DFT results

2H-WSSe, two-dimensional structure, 1 layer / PBE+D3(BJ) / calculated smallest direct gap: 1.818 eV; vs experiment: WSSe (alloy, P63/mmc): optical gap = 1.77 eV (1 layer, micro-photoluminescence peak)
BiSbTe3 (space group P2/m), two-dimensional structure, 2 layers / PBE+D4 / calculated band gap: 0.4 eV
FeMoSi2 (space group P21) / MACE-MPA-0 (machine-learned potential) / lowest optical phonon at the zone centre (negative if imaginary): 117.5 cm⁻¹
PtPd2 (space group P-3m1), V_Pt^0 center, 24-atom cell, Pd-rich / PBE+D3(BJ)-ATM / formation energy: 1.3 eV
cesium hexabromoplatinate, (110) slab, about 8 Å thick, with F for the outermost Br / HSE06 / electron affinity: 3.9 eV
RuCoNi2Si8 (space group P4/mmm) / PBE / lattice constant a: 5.524 Å / lattice constant c: 5.379 Å
Sc2AlGaO6 (space group R3) / r2SCAN (remark: doubtful: it includes the strain energy of another functional's geometry) / formation energy: -3.2 eV/atom
HfSnO4 (space group Pnc2) / r2SCAN / calculated smallest direct gap: 3.764 eV